Computed values

At the r2SCAN level, CaAlSiO4F in #15 shows a formation energy from the elements of -3.44 eV/atom. In experiments on it, the formation enthalpy is -2733 kJ/mol (298.15 K, thermodynamic retrieval using the calorimetric entropy).
At the r2SCAN level, orthorhombic NiGe(101) (nonmagnetic calculation) shows a γ_surf of 1.50 J/m².
According to r2SCAN+rVV10, Bi2Hg2TaO4F4 in #14 has a ρ of 9.69 g cm⁻³, a formation energy with respect to competing phases of 47 meV per atom, a cohesive energy (E_coh) of 4.43 eV/atom and a density of states at the Fermi energy of 0.04 per eV per atom.
At the Boltzmann equation in r2SCAN+U level, Mg4MnO5 in #166 shows an average frequency-normalised phonon broadening at 300 K from r2SCAN+U Boltzmann transport calculations of 1.35 %.